Pb2HfSnO6 in Pmm2 | MACE-MPA-0 (machine-learned potential) | wavenumber of the lowest-lying optical phonon at the Brillouin zone centre (negative if imaginary) -62.04 1/cm
HgSeTe2Zn2 in P3m1, +4.5% (10-10) biaxial strain, out-of-plane dimension fixed | PBEsol | wavenumber of the lowest-lying optical phonon at the Brillouin zone centre (negative if imaginary) 30.09 1/cm
AgAl3 in P4/mmm | PET-OMat-S (machine-learned potential) | wavenumber of the lowest-lying optical phonon at the Brillouin zone centre (negative if imaginary) 68.55 1/cm
Li3Sb (trilithium antimonide) in Fm-3m, +2.4% (111) biaxial strain | PBE | wavenumber of the lowest-lying optical phonon at the Brillouin zone centre (negative if imaginary) 140.3 1/cm | average electronic part of the relative permittivity 10.34 | directionally averaged long-wavelength refractive index 3.215
ZrSi4Ge5 in I-4m2 | PET-OMAD-S (machine-learned potential) | wavenumber of the lowest-lying optical phonon at the Brillouin zone centre (negative if imaginary) 38.45 1/cm
PbSnP2 in R3m, +4.5% biaxial strain in the (0001) plane | PBE+D3(BJ) | wavenumber of the lowest-lying optical phonon at the Brillouin zone centre (negative if imaginary) 36.45 1/cm
CoAl3 in P4/mmm, -1.2% uniaxial strain along [100] | EAM (force field) | wavenumber of the lowest-lying optical phonon at the Brillouin zone centre (negative if imaginary) 133.1 1/cm
AsSbSeTe2, isolated sheet | MACE-MPA-0 (machine-learned potential) | wavenumber of the lowest-lying optical phonon at the Brillouin zone centre (negative if imaginary) 38.27 1/cm
L12 Co3Ti in Pm-3m | EAM (force field) | wavenumber of the lowest-lying optical phonon at the Brillouin zone centre (negative if imaginary) 175.6 1/cm
w-boron nitride in P6_3mc, uniaxial [1-100] strain of +2% | LDA | wavenumber of the lowest-lying optical phonon at the Brillouin zone centre (negative if imaginary) 472.2 1/cm | average electronic part of the relative permittivity 4.585 [expt.: unstrained BN (F-43m): electronic permittivity 4.46]
AgLiP2Y in Pmmm | PET-MAD-S 1.6 (machine-learned potential) (remark: doubtful: it relaxed to a cell whose proportions differ from the given one's by over 8%) | wavenumber of the lowest-lying optical phonon at the Brillouin zone centre (negative if imaginary) 80.93 1/cm
Ti2WAl9 in P4/mmm | PET-OMat-S (machine-learned potential) | wavenumber of the lowest-lying optical phonon at the Brillouin zone centre (negative if imaginary) 88.18 1/cm